Calculated properties

HSE06 hybrid DFT run on Ba2Si (Fm-3m), +0.75% biaxial strain in the (001) plane finished: computed smallest valence-to-conduction band gap at the same k-point = 0.293 eV
HSE06 hybrid DFT run on rhombohedral PtSO (No. 160) finished: computed smallest valence-to-conduction band gap at the same k-point = 2.519 eV
HSE06@PBE run on trigonal InGaAlP3 (No. 156), -2% (0001) biaxial strain finished: computed smallest valence-to-conduction band gap at the same k-point = 1.899 eV
DFT (PBEsol) run on tetragonal ordered PbZr0.5Ti0.5O3 (No. 87), +1.6% (001) biaxial strain finished: computed smallest valence-to-conduction band gap at the same k-point = 2.192 eV
DFT (PBE) run on CdZnTe2 (P3m1) finished: computed smallest valence-to-conduction band gap at the same k-point = 0.619 eV
r2SCAN meta-GGA run on rhombohedral Sn3PtS8 (No. 166), +0.8% (0001) biaxial strain finished: computed smallest valence-to-conduction band gap at the same k-point = 1.316 eV
WC run on In5Al3P7As (Cm), +3% biaxial strain in the (001) plane, other dimensions held finished: computed smallest valence-to-conduction band gap at the same k-point = 0.855 eV
DFT (PBEsol) run on Mg2Cd2SeTe3 (Amm2), +1% uniaxial strain along [001] finished: computed smallest valence-to-conduction band gap at the same k-point = 1.006 eV
HSE06@PBE run on monoclinic InAlO3 (No. 8) finished: computed smallest valence-to-conduction band gap at the same k-point = 3.487 eV
HSE06@PBE run on cubic zirconium dioxide finished: computed smallest valence-to-conduction band gap at the same k-point = 5.669 eV; vs measured: ZrO2 (monoclinic, P21/c): smallest direct gap 5.3 eV (electron energy loss spectroscopy)
HSE06 hybrid DFT run on trigonal CdMg2Se3 (No. 164) finished: computed smallest valence-to-conduction band gap at the same k-point = 2.432 eV
HSE06@PBE run on CdZn3O4 (Cm), +2% uniaxial strain along [100], other dimensions held finished: computed smallest valence-to-conduction band gap at the same k-point = 1.822 eV; vs measured: CdZn3O4 (alloy, P63mc): band gap 2.46 eV (film, near-band-edge luminescence)
DFT (PBE) run on rhombohedral ordered Mg0.5Zn0.5O (No. 166), +1% (0001) biaxial strain finished: computed smallest valence-to-conduction band gap at the same k-point = 2.016 eV; vs measured: Mg0.5Zn0.5O (alloy, P63mc): band gap 4.5 eV (film)
PBE0 run on wurtzite aluminum arsenide, +1.5% (0001) biaxial strain finished: computed smallest valence-to-conduction band gap at the same k-point = 2.963 eV; vs measured: unstrained AlAs (zincblende, F-43m): smallest direct gap 3.0 eV
r2SCANh run on Y4Sb2Te3 (P-43m) finished: computed smallest valence-to-conduction band gap at the same k-point = 0.457 eV
HSE06 hybrid DFT run on tungsten disulphide (WS2), two-dimensional (2D) nanosheet, +1% uniaxial strain along the shortest lattice vector, other dimensions fixed finished: computed smallest valence-to-conduction band gap at the same k-point = 2.219 eV